{"compound": "Ti3MoSi2C6", "space_group": "C2, monoclinic", "system": "+1% (001) biaxial strain", "method": "SevenNet-0 (machine-learned potential)", "V/N [Å3/atom]": 12}
{"compound": "GaAlP2", "space_group": "R3m, rhombohedral", "system": "under an applied pressure of 6 GPa", "method": "GFN1-xTB (tight binding)", "V/N [Å3/atom]": 20}
{"compound": "Lu3Mn6Sb2", "space_group": "Im-3m, cubic", "method": "DFT (PBE)", "V/N [Å3/atom]": 18}
{"compound": "cubic barium zirconate", "space_group": "Pm-3m, cubic", "system": "ε_[111] = +1%, uniaxial", "observed": "unstrained BaZrO3 (Pm-3m): volume 14.73 Å³/atom (diffraction)", "method": "DFT (PBEsol)", "V/N [Å3/atom]": 15}
{"compound": "MgCdHgO3", "space_group": "Cmc21, orthorhombic", "method": "PET-OMat-S (machine-learned potential)", "V/N [Å3/atom]": 16}
{"compound": "Li2AuSn", "space_group": "F-43m, cubic", "system": "under an applied pressure of 4.5 GPa", "observed": "Li2AuSn (F-43m) at ambient pressure: volume 16.68 Å³/atom (diffraction)", "method": "SCAN", "V/N [Å3/atom]": 16}
{"compound": "GaAlO3", "space_group": "Cm", "system": "+1.5% uniaxial strain along [001]", "method": "DFT (PBEsol)", "V/N [Å3/atom]": 10}
{"compound": "KLaHfNbO6", "space_group": "F-43m, cubic", "system": "under an applied pressure of 2.5 GPa", "method": "PET-OMat-S (machine-learned potential)", "V/N [Å3/atom]": 14}